Calculated properties

HSE06@PBE run on cubic PbZrO3, relaxed from Pmmm finished: calculated minimum direct band gap = 3.495 eV
DFT (PBEsol) run on SiGe (space group Imm2) finished: distance from Ge to its farthest first-shell neighbor = 2.437 Å
DFT (PBEsol) run on MnFe2Pd4Pt5 (space group Pmm2), -1% strain applied along the [010] axis finished: distance from Pd to its farthest first-shell neighbor = 2.752 Å, average Poisson strain = 0.384 %
DFT (PBE) run on Sc3TiN4 (space group Pm-3m), under biaxial strain of +1.5% in the (110) plane, other dimensions fixed finished: electronic density of states near the Fermi level (within about 0.2 eV) = 0.176 states/eV per atom, energy difference ΔE with respect to the unstrained lattice = 7.748 meV/atom, half-trace of the in-plane stress tensor (compression negative) = 7.592 GPa
PET-MAD-S 1.6 (machine-learned potential) run on Zn2As2O7 (space group C2/m) finished: volume per atom = 11.8 Å^3/atom [observed: Zn2As2O7 (C2/c): volume = 12.13 Å³/atom (240 K, diffraction)]
HSEsol run on ordered CdSe0.5S0.5 (space group P-4m2), (001) in-plane biaxial strain of +1.5% finished: calculated minimum direct band gap = 1.512 eV
MACE-MPA-0 (machine-learned potential) run on PtRhCo2 (space group P2/m) finished: heat of formation = 0.15 eV per atom
DFT (PBEsol) run on RuTeSe (space group Pmn2_1) finished: calculated minimum direct band gap = 1.114 eV
revTPSS run on cubic perovskite CaTiO3 finished: B0 = 183 GPa [observed: CaTiO3 (Pnma): bulk modulus = 175 GPa (ultrasonic interferometry)]
PET-MAD-S 1.6 (machine-learned potential) run on CoNiSi4 (space group R-3m), (10-10) in-plane biaxial strain of +2% finished: energy difference ΔE with respect to the unstrained lattice = 8.591 meV/atom, half-trace of the in-plane stress tensor (compression negative) = 5.271 GPa
DFT (r2SCAN) run on PbIrAs2 (space group R3m), at 4 GPa finished: electronic density of states near the Fermi level (within about 0.2 eV) = 0.444 states/eV per atom, mean carrier speed at the Fermi energy = 5.656 10⁵ m/s
DFT (PBE) run on GeSi2C3 (space group P63mc) (remark: without LO-TO splitting) finished: highest optical phonon frequency at Γ = 903 1/cm
MACE-MPA-0+D3(BJ) (machine-learned potential) run on ordered Cd0.5Zn0.5O (space group P3m1), (0001) in-plane biaxial strain of +1% finished: lowest q = 0 optical phonon frequency ν_opt (minus sign if imaginary) = 65.51 1/cm
DFT (r2SCAN) run on Hf2ZrSe4Te2 (space group P3m1) (remark: doubtful: it includes the strain energy of another functional's geometry) finished: heat of formation = -1.36 eV per atom
DFT (r2SCAN) run on B2NP (space group P-3m1) (remark: doubtful: it includes the strain energy of another functional's geometry) finished: heat of formation = -0.25 eV per atom
PET-OMAD-S (machine-learned potential) run on ZrTa2N3 (space group P-3m1) finished: volume per atom = 10.9 Å^3/atom
r2SCAN+D4 run on AsGa2AlN4 (space group P-4m2), under 12 GPa finished: volume per atom = 11.3 Å^3/atom
CHGNet 0.3.0 (machine-learned potential) run on tetrataenite (NiFe), -1.5% strain applied along the [001] axis finished: lowest q = 0 optical phonon frequency ν_opt (minus sign if imaginary) = 124.8 1/cm
WC run on L21 VFe2Al, (110) in-plane biaxial strain of -2% finished: volume per atom = 11.0 Å^3/atom
DFT (PBEsol) run on TaNbO5 (space group C2/m), under 2 GPa finished: volume per atom = 13.7 Å^3/atom
PBE+D3(BJ) run on 2H-SnS2 (space group P-3m1), (0001) in-plane biaxial strain of +1.6% (remark: doubtful) finished: low-frequency dielectric constant = 16.3 [observed: unstrained SnS2 (P-3m1): static permittivity = 17.8 (in the basal plane, infrared reflectivity)]
DFT (PBE) run on SrHfP6 (space group Cm), lattice fixed to that of SrHfAs6 finished: average nearest-neighbor distance = 2.384 Å, average distance from the P site to its first coordination shell = 2.699 Å
hybrid DFT (HSE06) run on In3ScO6 (space group R3), lattice fixed to that of In3GaO6 finished: calculated minimum direct band gap = 3.848 eV
DFT (PBE) run on HgZn2Sn (space group F-43m), under 4 GPa finished: volume per atom = 19.5 Å^3/atom
DFT (PBE) run on MnBi2Te4, atomically thin sheet, +3% equibiaxial in-plane strain finished: conduction band minimum below the vacuum level = 4.47 eV
PBE+U run on V2O5 (space group C2/m) (remark: doubtful: it relaxed to a cell whose proportions differ from the given one's by over 8%) finished: reciprocal of the direction-averaged inverse hole effective mass = 2.876 m₀
DFT-LDA run on BiNbSe4, sheet finished: unit-cell parameter a = 3.677 Å, lattice parameter b = 6.856 Å, average nearest-neighbor distance = 2.610 Å, z_max − z_min of the atomic positions = 3.197 Å, shortest bond length from Bi to its first coordination sphere = 2.833 Å, distance from Bi to its farthest first-shell neighbor = 2.837 Å
DFT (r2SCAN) run on BaSr2Sn3O9 (space group P-3m1) finished: calculated energy band gap = 1.55 eV
PBE+U run on KNiF4 (space group C2/m) finished: unit-cell parameter a = 10.67 Å, lattice parameter b = 10.67 Å, c-axis lattice parameter = 5.868 Å, interaxial angle β in the conventional cell = 90.00 °
rigid-ion Morse (force field) run on Cu2ZnSnO4 (space group P-3m1), (0001) in-plane biaxial strain of -0.5% finished: energy difference ΔE with respect to the unstrained lattice = 0.470 meV/atom, half-trace of the in-plane stress tensor (compression negative) = -1.154 GPa
HSE06@PBE run on Ta3SbO10 (space group Pm), +2.25% uniaxial strain along [010] finished: calculated minimum direct band gap = 2.724 eV
DFT (PBE) run on SrSnPb2 (space group P4/mmm) finished: volume per atom = 31.2 Å^3/atom